First-principles data

| compound | symmetry | case | functional | remark | result | experiment |
|---|---|---|---|---|---|---|
| orthorhombic Si<sub>3</sub>GeSn<sub>2</sub> | Imm2, No. 44 | - | r²SCAN+rVV10 | doubtful: the gap is so narrow that the bands may be crossed or inverted | computed band gap 0.08 eV | - |
| LiCl | P63mc | - | hybrid DFT (HSE06) | - | computed band gap 7.35 eV | LiCl (NaCl structure, Fm-3m): band gap = 9.4 eV |
| cubic PtIn<sub>2</sub> | Fm-3m, No. 225 | - | DFT (PBEsol) | doubtful | density of states within about 0.4 eV of the Fermi energy 0.346 states/eV per atom | - |
| L12 Ni<sub>3</sub>Fe | Pm-3m, No. 221 | - | hybrid DFT (HSE06) | - | average volume per atom 11.3 Å³ per atom | volume = 11.14 Å³/atom (diffraction) |
| rhombohedral Mg<sub>2</sub>Zn<sub>3</sub>O<sub>5</sub> | R3m, No. 160 | - | DFT (PBEsol) | - | formation energy from the elements -1.93 eV per atom | - |
| tetragonal NaCd<sub>2</sub>GaO<sub>4</sub> | I-42m, No. 121 | on the lattice of AgCd2GaO4 | MACE-MPA-0 (machine-learned potential) | - | lowest optical phonon frequency at Γ (imaginary shown as negative) 90.32 1/cm | - |
| tetragonal BaRu<sub>2</sub>BP | I4mm, No. 107 | - | SevenNet-l3i5 (machine-learned potential) | - | shear modulus (VRH average) 35.21 GPa; E<sub>Hill</sub> 93.41 GPa; elastic stiffness c11 181.9 GPa; elastic stiffness c12 90.90 GPa; elastic stiffness c13 53.67 GPa; elastic stiffness c33 101.0 GPa | - |
| SiF4 | I-43m | at 6 GPa | DD-r²SCANH | - | computed band gap 15.06 eV | - |
| KLi2P | R-3m | - | DFT (r2SCAN) | - | formation energy from the elements -0.67 eV per atom | - |
| monoclinic NaAgF<sub>2</sub> | P2<sub>1</sub>/m, No. 11 | +1% uniaxial strain along [100] | DFT (LDA) | - | computed smallest direct gap 1.099 eV | - |
| Zr3Ag2PdAl3 | P-62m | - | DFT (r2SCAN) | - | e-ph resistivity at 300 K (I ∥ ab) 93.89 μΩ·cm; ρ<sub>c</sub> (phonon-limited, 300 K) 27.09 μΩ·cm; λ<sub>e</sub>-ph 0.247; conduction-electron mean free path at 300 K 5.739 nm | - |
| NbZr3Ga2 | Fmm2 | - | DFT (r2SCAN) | - | ρ(300 K) 42.1 μΩ·cm | - |
| trigonal Sr<sub>3</sub>Ti<sub>2</sub>ZrO<sub>9</sub> | P-3m1, No. 164 | +1.2% biaxial strain in the (0001) plane | DFT (r2SCAN) | - | strain component in the direction normal to (0001) -0.844 % | - |
| InBPSb | R3m | -0.5% uniaxial strain along [0001] | MACE-MPA-0+D3(BJ) (machine-learned potential) | - | average volume per atom 21.5 Å³ per atom | - |
| cubic Rb<sub>2</sub>PdAuF<sub>6</sub> | Fm-3m, No. 225 | - | hybrid DFT (HSE06) | - | average volume per atom 17.2 Å³ per atom | - |
| Pd2CuSn4 | R-3m | at 2 GPa | DFT (PBEsol) | without LO-TO splitting | highest Γ-point phonon frequency 233 1/cm | - |
| trigonal Ge<sub>2</sub>SSe<sub>3</sub> | P-3m1, No. 164 | - | r²SCAN+rVV10 | doubtful: the gap is so narrow that the bands may be crossed or inverted | computed band gap 0.07 eV | - |
| stishovite (SiO<sub>2</sub>) | - | -1% uniaxial strain along [100] | DFT (r2SCAN) | - | strain energy 0.951 meV/atom; uniaxial stress (tension positive) -3.529 GPa | - |
| YNi4Cu | F-43m | - | DFT (LDA) | - | density of states within about 0.2 eV of the Fermi energy 1.031 states/eV per atom | - |
| tetragonal CaMo<sub>2</sub>O<sub>4</sub> | I4<sub>1</sub>/amd, No. 141 | - | rSCAN | - | computed smallest direct gap 0.995 eV | - |
| Pb4SeS2Te | Pmmm | - | DFT (PBEsol) | - | average volume per atom 28.4 Å³ per atom | - |
| tetragonal WGe<sub>2</sub> | I4/mmm, No. 139 | -1% biaxial strain in the (001) plane | OFR2 | - | density of states within about 0.2 eV of the Fermi energy 0.269 states/eV per atom; Fermi velocity averaged over the Fermi surface 4.649 10⁵ m/s; strain energy 5.053 meV/atom; average in-plane normal stress (+ tensile, − compressive) -4.313 GPa | - |
| trigonal SrAg<sub>2</sub>Se<sub>2</sub> | P-3m1, No. 164 | - | DFT (r2SCAN) | without LO-TO splitting | highest Γ-point phonon frequency 165 1/cm | - |
| monoclinic Cs<sub>2</sub>K<sub>3</sub>NaH<sub>4</sub>F<sub>2</sub> | C2, No. 5 | - | PET-MAD-S 1.6+D3(BJ) (machine-learned potential) | - | formation energy from the elements -1.14 eV per atom | - |